DFT results

Q: What does PBE give for ordered W0.5Mo0.5N (P-3m1, No. 164) (+3% biaxial strain in the (11-20) plane)?
A: The volume is 10.6 Å^3/atom.

Q: What does PBE give for LuNi4P2 (P4_2/mnm, No. 136)?
A: The volume is 12.6 Å^3/atom.

Task: estimate the PBE result for rock-salt niobium mononitride.
Answer: volume 10.9 Å^3/atom
Experimentally, it has a volume of 10.57 Å³/atom (diffraction).

Task: estimate the vdW-DF-cx result for rhombohedral RbGeI3 (R3m) (+3% biaxial strain in the (10-10) plane).
Answer: volume 42.8 Å^3/atom
Experimentally, unstrained RbGeI3 (Pm-3m) has a volume of 43.07 Å³/atom (diffraction).

Task: estimate the PBE result for ordered In0.5Ga0.5Se (I222, No. 23).
Answer: volume 26.6 Å^3/atom

Task: estimate the PBEsol result for CdZn2O3 (I-4m2) (+0.75% biaxial strain in the (001) plane).
Answer: volume 13.2 Å^3/atom

Task: estimate the r2SCAN result for Pb2NbZrO6 (Fm-3m).
Answer: volume 13.9 Å^3/atom

Q: What does PET-OMat-S (machine-learned potential) give for ordered Sn0.5Ge0.25Si0.25 (Pmm2, No. 25) (+0.5% biaxial strain in the (001) plane)?
A: The volume is 29.0 Å^3/atom.

Task: estimate the SevenNet-l3i5 (machine-learned potential) result for Ca2LaNbO6 (Fm-3m, No. 225).
Answer: volume 16.1 Å^3/atom

Task: estimate the PBEsol result for GaAl2N3 (C222) (+2% biaxial strain in the (100) plane).
Answer: volume 10.9 Å^3/atom

Q: What does PBE give for InGaO3 (R32, No. 155) (-1.2% biaxial strain in the (0001) plane)?
A: The volume is 11.5 Å^3/atom.
In experiments on unstrained InGaO3 (P63/mmc), the volume is 11.42 Å³/atom (diffraction).

Task: estimate the Stillinger-Weber (force field) result for ordered ZnSe0.5Te0.5 (P3m1, No. 156).
Answer: volume 25.6 Å^3/atom